Simulation summary

Formula	Space group	System	Functional	Average volume per atom [A^3/atom]	experiment
HfPt2	I4/mmm	-	MS-B86bl	17	-
cubic perovskite CaSnO3	Pm-3m	-	rigid-ion Morse (force field)	13	volume = 10.97 Å³/atom (diffraction)
ramsdellite TiO2	-	at 5 GPa	PET-OMAD-S (machine-learned potential)	11	TiO2 (Pnma) at ambient pressure: volume = 11.43 Å³/atom (diffraction)
PdCuIn2	Fm-3m	-	MACE-MPA-0 (machine-learned potential)	18	-
Pt2Cu	P6_3/mmc	-	r²SCAN-L	15	-
ordered LaSb0.2P0.8	Immm	-	HSE12s	29	-
PbSe2	I4/mcm	-	SOGGA	26	-
ordered In0.25Ga0.75P0.25As0.75	Amm2	-	r²SCAN	24	-
Sc3In2GaN6	Amm2	-	HSE	11	-
BaSr2As2	P-3m1	-	N12	35	-
CsSnBr3	R-3c	-	r²SCAN	39	-
Sc4Rh4TeS3	P-43m	-	GGA-PBEsol	18	-
PbSnTe2	R-3m	-	BEEF-vdW	35	-
ZnO	R3m	+4.5% uniaxial strain along [0001]	Tersoff (force field)	12	unstrained ZnO (P63mc): volume = 11.90 Å³/atom (298 K, diffraction)
GaAlB3N5	R3m	-	GGA-PBEsol	8	-
KNO2	Imm2	-	rVV10	18	KNO2 (Cm): volume = 18.41 Å³/atom (diffraction)